Calculated properties

r2SCAN gives B2 CaCd in Pm-3m a density of 4.56 g/cm3, an E_compound − E_competing phases of -41 meV per atom, an atomisation energy per atom of 1.96 eV/atom and a total density of states (TDOS) at EF of 0.59 per eV per atom.
r2SCAN+rVV10 predicts that monoclinic Bi₃SbS₆(301̄) in P2₁/m has a surface formation energy of 0.4 J m⁻².
r2SCAN gives WC-type WN a principal plasma energy ratio ħω_p,mid/ħω_p,max of 0.96, an α_sol (flat surface) of 25 %, a visible light transmittance of a film 10 nm thick of 53 %, a plasmonic FOM (−Re ε/Im ε) at 532 nm of 0.60, a reflectivity at 532 nm of 55 % and a reflectance difference between polarizations at 532 nm of 36 points.
PBEsol gives TiSbO4 in P-1 (temperature: 300) a lattice thermal conductivity along the most conductive direction at 300 K from the Boltzmann transport equation with PBEsol of 3.76 W/mK, an orientation-averaged κph at 300 K with all elements monoisotopic, from PBEsol Boltzmann transport of 3.12 W/mK, a relative contribution of four-phonon processes to the scattering of heat-carrying modes at 300 K, from the Boltzmann transport equation with the PBEsol functional of 9.6 %, a Λ50 (PBEsol phonon BTE, 300 K) of 26.4 nm, a phonon thermal conductivity in the a direction at 300 K from the BTE with PBEsol force constants of 3.75 W/mK and a κph,b (300 K, PBEsol BTE) of 2.65 W/mK.
HSE06 predicts that tetragonal SnCrAsO₆ in P4₂nm (remark: without scattering by spins) has a κL along a at 300 K (HSE06, BTE) of 27.69 W/mK, a b-axis lattice thermal conductivity at 300 K (HSE06, phonon BTE) of 27.69 W/mK, a HSE06 κph(300 K) along the crystallographic c axis from the Peierls–Boltzmann equation of 33.07 W/mK, an isotopically pure mean κL at 300 K (HSE06, BTE) of 30.52 W/mK and a highest principal lattice thermal conductivity at 300 K from the Peierls–Boltzmann equation with the HSE06 hybrid functional of 33.07 W/mK.
r2SCAN gives trigonal V₂Mg₄O₉ in P3̄c1 a shear modulus of 71 GPa and a Young's modulus of 188 GPa.
r2SCAN predicts that monoclinic Sn₅Ir₃ in P2₁/c has a calculated band-gap energy of 0.2 eV.
r2SCAN predicts that the (101) surface of BaMnPF in P4/nmm has a surface formation energy of 0.8 J m⁻².
HSE06 predicts that cation-ordered wurtzite WZn₃N₄ has a calculated band-gap energy of 3.8 eV. As measured, it has a band gap of 4.0 eV (powder, diffuse reflectance).
r2SCAN gives rhombohedral CuIr in R3̄m a ΔEf of 0.1 eV/atom.
r2SCANh predicts that rhombohedral YInB₂O₆ in R3̄ has a calculated minimum direct energy gap of 6.15 eV, a calculated band gap including spin-orbit coupling of 5.67 eV, a density of 4.81 g/cm3 and an E_compound − E_competing phases of 17 meV per atom.
r2SCAN+rVV10 gives Ni8Ge in I4/mmm a shear modulus of 94 GPa and a Young's modulus of 247 GPa.
r2SCAN gives orthorhombic Nb₂BaRb₂O₇ in Fmm2 a volume of 16 A^3/atom.
Kwant, on bands from HSE06's form (at 20% exact exchange) with spin-orbit coupling predicts that Rb5CuO2S in P4/mmm (plane: (1 0 0), donors: 10, acceptors: 10, bias: 0.3, share: 20) has a J_tunnel at 0.3 V reverse bias of -2.1 log₁₀ of A/cm².
HSE06 predicts that double perovskite Ba2YSbO6 in Fm-3m has a calculated minimum direct energy gap of 5.69 eV.
r2SCAN gives tetragonal Sc₂O(101) in I4₁/amd a surface formation energy of 1.5 J m⁻².
r2SCAN predicts that monoclinic LiNd₆O₁₃B₃F₂ in C2/c (remark: 4f levels left out) has a calculated band-gap energy of 4.8 eV.
r2SCAN predicts that triclinic Hf₇SiO₁₆(110) in P1 has a surface formation energy of 1.4 J m⁻².
rev-vdW-DF2 predicts that monoclinic CuBSeS in Cc has a calculated band-gap energy of 1.4 eV.
r2SCAN+rVV10 predicts that rhombohedral Bi₈S₃ in R3̄m has a net magnetic moment μ of 0.0 Bohr magnetons per atom.
r2SCAN predicts that orthorhombic NiCo₂Y₂B₆ in Cmmm has a net magnetic moment μ of 0.0 Bohr magnetons per atom.
PBEsol predicts that tetragonal Ag₂SrLi₂(100) in P4/mmm has a surface formation energy of 0.7 J m⁻².
r2SCANh predicts that trigonal Bi₂BaO₆ in P3̄1m has a calculated band-gap energy of 2.8 eV. Experimentally, it has an optical gap of 2.6 eV (diffuse reflectance).
r2SCAN predicts that cubic Ca₂Si has a bulk modulus B of 39 GPa.